DFT results

AM05 run on Cs2Pb2I3Cl2Br [Amm2] finished: computed band gap = 1.62 eV
r2SCAN+D3(BJ)-ATM+SOC run on CsCaP [P4/nmm], P = 2 GPa finished: computed band gap = 1.80 eV
DD-RSH-CAM run on 2H-WSe2 [P6_3/mmc], P = 1 GPa finished: computed band gap = 1.36 eV [experiment: WSe2 (P63/mmc): band gap 1.2 eV (n-type)]
hybrid DFT (HSE06) run on Ba3Se2Te [P-3m1], keeping the Pb3Se2Te lattice finished: computed band gap = 1.75 eV
hybrid DFT (HSE06) run on Nb2Co [I4/mcm], +1.5% biaxial strain in the (110) plane finished: computed band gap = 0.00 eV
r2SCAN+D3(BJ) run on ZrTi3Te8 [R-3m], -1% axial strain in the [1-100] direction finished: computed band gap = 0.00 eV
hybrid DFT (HSE06) run on BaSiO3 [Pm-3m], keeping the SrSiO3 lattice finished: computed band gap = 4.67 eV
hybrid DFT (HSE06) run on LiNbO3-type MgTiO3, +1% axial strain in the [11-20] direction finished: computed band gap = 5.09 eV [experiment: unstrained MgTiO3 (R-3): band gap 3.7 eV (298 K)]
optB86b-vdW run on PbCd2SeTe2 [P3m1] finished: computed band gap = 0.00 eV
DFT (LDA) run on GaAl2B2P5 [R3m], keeping the GaAl2B2As5 lattice finished: computed band gap = 0.77 eV
hybrid DFT (HSE06) run on Sr2HfPtO6 [C2/m], (001) plane strained biaxially by -1.5% finished: computed band gap = 3.49 eV
M06-SX run on MgGa2Se4 [R-3m] finished: computed band gap = 1.65 eV [experiment: band gap 2.2 eV (290 K, optical absorption)]
DD-PBE0 run on MgAgGaSe2S [P1] finished: computed band gap = 1.71 eV
DFT (r2SCAN) run on Ni2Sn3 [P-3m1], keeping the Ni2In3 lattice finished: computed band gap = 0.00 eV
hybrid DFT (HSE06) run on MnCrAl [P4/nmm] finished: computed band gap = 0.00 eV
hybrid DFT (HSE06) run on Ca2AlGaTa2O10 [C2] finished: computed band gap = 5.44 eV
DFT (LDA) run on In3NbO4 [Imm2] finished: computed band gap = 0.97 eV
LC-ωPBE+SOC run on MgGeP2 [I-42d], shear strain of +2.25% between the [100] and [001] directions finished: computed band gap = 6.28 eV [experiment: unstrained MgGeP2 (sphalerite, F-43m): band gap 2.0 eV]
vdW-DF2 run on Al2NP [P3m1], P = 5 GPa finished: computed band gap = 0.00 eV
hybrid DFT (HSE06) run on TeO3 [R-3c], -1.5% uniaxial strain along [0001] finished: computed band gap = 3.01 eV [experiment: unstrained TeO3 (VF3-type rhombohedral (phase I, beta-TeO3), R-3c): band gap 3.25 eV (powder)]
DD-RSH-CAM run on Rb2PdAsP [P2_1/m] finished: computed band gap = 1.94 eV
WC run on In2Sc3N5 [C2/m] finished: computed band gap = 1.16 eV
r2SCAN+SOC run on V3Re [Fm-3m] finished: computed band gap = 0.00 eV [experiment: V3Re (A15, Pm-3n): band gap 0 eV (a metal, no gap)]
HSEsol run on Mg2HgZn2S5 [I-4m2], P = 1.5 GPa finished: computed band gap = 2.52 eV
DD-r2SCANH run on HfGeO4 [Cmmm], (001) plane strained biaxially by +2% finished: computed band gap = 4.10 eV
DFT (LDA) run on MoMnFeAl [P4mm], +3.6% biaxial strain in the (100) plane, other dimensions held finished: computed band gap = 0.00 eV
DFT (r2SCAN) run on NaAg4Cl5 [I4/mmm], +1.5% uniaxial strain along [001] finished: computed band gap = 1.65 eV
hybrid DFT (HSE06) run on Ti2MoAl2 [C2/m] finished: computed band gap = 0.00 eV
DFT (r2SCAN) run on InSn [I4_1/amd] finished: computed band gap = 0.00 eV [experiment: InSn (phase not stated): band gap 0 eV (a metal, no gap)]
hybrid DFT (HSE06) run on Cu2ZnSnS4 [P-42m] finished: computed band gap = 1.16 eV
QSGW run on K2CdTiO4 [I-4] finished: computed band gap = 6.18 eV
hybrid DFT (HSE06) run on SrZn3 [R-3m] finished: computed band gap = 0.00 eV